Calculated properties

Na₅PS (P4/mmm) / HSE06 hybrid DFT / volume 21.9 Å³ per atom
BaPtBiO6 (P312), -0.5% uniaxial strain along [11-20] / r2SCAN meta-GGA / volume 16.4 Å³ per atom
Ca₂Ge₂NiPt (P4̄m2) / r2SCAN meta-GGA / volume 20.1 Å³ per atom
Al₃NiTa₂ (P6₃/mmc), at 20 GPa / EAM (force field) (remark: doubtful: it relaxed to a cell whose proportions differ from the given one's by over 8%) / volume 14.0 Å³ per atom
LaHfAs (P4/nmm) / MS-PBEl / volume 24.2 Å³ per atom
NaAg3TiS4 (P-43m) / r2SCAN meta-GGA / volume 24.3 Å³ per atom
BeCdO₄Zn₂ (R3m) / r2SCAN meta-GGA / volume 11.5 Å³ per atom
SSeSi (Ima2), +2% biaxial strain in the (010) plane / rVV10 (remark: doubtful: it relaxed to a cell whose proportions differ from the given one's by over 8%) / volume 26.9 Å³ per atom
Hf₄MoPd (P4/mmm) / MACE-MPA-0 (machine-learned potential) / volume 19.7 Å³ per atom
trigonal barium disilicide (P3̄m1), -2.4% uniaxial strain along [0001] / r2SCAN meta-GGA / volume 25.1 Å³ per atom [experiment: unstrained BaSi2 (P-3m1): volume = 25.20 Å³/atom (diffraction)]
Ba2ScTaO6 (P4/mmm) / SOGGA / volume 13.7 Å³ per atom
AuBaCu (P6̄m2) / r2SCAN meta-GGA / volume 26.4 Å³ per atom
AgGa₂LiTe₄ (I4̄), +1.2% uniaxial strain along [110] / vdW-DF3-opt1 / volume 29.9 Å³ per atom
Sr2Sc3InO8 (Cm) / HSE06 hybrid DFT / volume 12.7 Å³ per atom
Al₂As₂GaSb (I4̄m2) / DFT-LDA / volume 24.3 Å³ per atom
gallium vanadate (I4̄), at 2 GPa / HSE06 hybrid DFT (remark: doubtful: two programs disagree under PBEsol) / volume 17.3 Å³ per atom
PbSn₅Te₆ (P3̄1m) / DFT (PBEsol) / volume 32.0 Å³ per atom
NaPPtS₄ (I4/mcm), at 1.5 GPa / DFT (PBEsol) / volume 21.6 Å³ per atom
Al₂As₃PSr₃ (C2), +1.2% uniaxial strain along [100] / DFT (PBEsol) / volume 25.9 Å³ per atom
CdAlAsSe (R3m), -1% biaxial strain in the (0001) plane / r2SCAN meta-GGA / volume 25.1 Å³ per atom
Cu₂Ir₂Pt (C2/m) / DFT-LDA / volume 13.1 Å³ per atom
Al₂As₄Ca₃ (C2/c) / DFT (PBEsol) / volume 23.6 Å³ per atom
CuTe₄Zn₃ (P4̄3m) / HISS / volume 27.5 Å³ per atom
Ba₂Zn₃ (C2/m) / HSE06 hybrid DFT / volume 30.9 Å³ per atom
Fr2AgAuS2 (C2/m) / r²SCAN+D3(BJ) / volume 34.2 Å³ per atom
L12 Ir₃Ti (Pm3̄m), -1% biaxial strain in the (001) plane / DFT-LDA / volume 13.7 Å³ per atom [experiment: unstrained Ir3Ti (Pm-3m): volume = 14.21 Å³/atom (diffraction)]
calcium stannate (Cmcm), -2% uniaxial strain along [100] / DFT (PBEsol) / volume 12.0 Å³ per atom [experiment: unstrained CaSnO3 (Pm-3m): volume = 10.97 Å³/atom (diffraction)]
MnNi₃ (R3̄m) / HSE06 hybrid DFT / volume 11.6 Å³ per atom [experiment: MnNi3 (Pm-3m): volume = 11.60 Å³/atom (diffraction)]
strontium zirconate (C2/m) / r2SCAN meta-GGA / volume 15.3 Å³ per atom [experiment: SrZrO3 (Pnma): volume = 13.79 Å³/atom (diffraction)]
AgIn₃Sb₂Te₂ (P4̄m2) / BLYP / volume 38.5 Å³ per atom
PbRh₅ (R32) / AM05 / volume 14.7 Å³ per atom
CoMn (Pmma), +0.5% biaxial strain in the (001) plane / mBEEF / volume 9.9 Å³ per atom